Simulation summary

crystal & space group & case & experiment & method & calculated band gap [eV] \\
\hline
orthorhombic Mg-Ni-Cu compound MgNiCu & Imma & - & - & TM & 0.0 \\
monoclinic Ge$_4$Si$_3$C & Pm & (100)-plane biaxial strain: -3.6% & - & HSE12 & 0.0 \\
2H-BaNiO3 & P63/mmc & +3% biaxial strain in the (0001) plane & - & TASK & 1.7 \\
tetragonal tungstic oxide & P4/nmm & (100)-plane biaxial strain: -1.2% & unstrained WO3 (γ, monoclinic I): band gap = 2.6 eV (298 K) & DFT-HSE06 & 1.8 \\
HfZrRh6 & P4/mmm & on the lattice of HfNbRh6 & - & HISS+SOC & 0.0 \\
In4GaAl3P8 & P-4m2 & - & - & DFT-HSE06 & 2.3 \\
hexagonal CoGeN$_2$ & P6$_3$/mmc & - & - & SCAN & 0.0 \\
hexagonal ordered In$_{1.5}$Al$_{0.5}$O$_3$ & P-6m2 & +1.6% strain along the [11-20] axis, no transverse cell relaxation & - & DFT-r2SCAN & 1.6 \\
KYS2 & R-3m & -1% biaxial strain in the (11-20) plane & KYS2 (R-3m): band gap = 4.01 eV (doped, band edge in photoluminescence excitation) & DFT-r2SCAN & 2.7 \\
InAl5As6 & C222 & - & - & DD-RSH-CAM & 2.2 \\
orthorhombic Hf-Mo-Pt compound HfMoPt$_4$ & Pmmm & - & - & DFT-HSE06 & 0.0 \\
orthorhombic Ti-Mo-Ru compound TiMo$_2$Ru & Immm & - & - & HSE12s & 0.0 \\
Ca2Pd3Si & R-3m & - & - & DFT (LDA) & 0.0 \\
trigonal Ca-Mg-Au-In compound CaMgAu$_2$In$_2$ & P-3m1 & - & - & DFT-HSE06 & 0.0 \\
WS3 & P21/c & - & - & HSE12s & 1.4 \\
rhombohedral WSTe & R3m & pressure: 1.5 GPa & - & HSE06+D3(BJ) & 1.0 \\